Simulation summary

ZrSbF7 (Cmme); r²SCAN+rVV10; theoretical band gap 4.03 eV
La2GaP (#63); r²SCANh; volume 28.6 Å³/atom
La2FeTe4 (#71); r²SCAN+rVV10; energy above competing phases 48 meV/atom; states at Fermi level 0.22 per eV per atom
CaCu6O8 (Fm-3m); r²SCAN (remark: the magnetic order is undecided); magnetic moment 0.13 μB/atom
KInTe2 (#140); r²SCAN+rVV10; volume 33.9 Å³/atom [experiment: volume 33.78 Å³/atom (296 K, diffraction)]
MoTcBr7 (#2); r²SCAN+rVV10 (remark: the magnetic order is undecided); magnetic moment 0.08 μB/atom
Li11CoGa4 (#215); r²SCAN; shear modulus 23 GPa; Young's modulus 56 GPa
MgZnBeS3 (Pmn21); r²SCAN+rVV10; magnetic moment 0.00 μB/atom
Sr2Th4H13 (#25); derived from the RPA on the volume (on r²SCAN's orbitals); density by the RPA 7.45 g/cm³
LuCoIn2 (#63); r²SCAN; volume 20.2 Å³/atom
Sc2SbS5 (#2); r²SCAN+rVV10; density 3.36 g/cm³; energy above competing phases 53 meV/atom; cohesive energy 4.76 eV/atom
Sr2PdO3 (#71); r²SCAN+rVV10; magnetic moment 0.00 μB/atom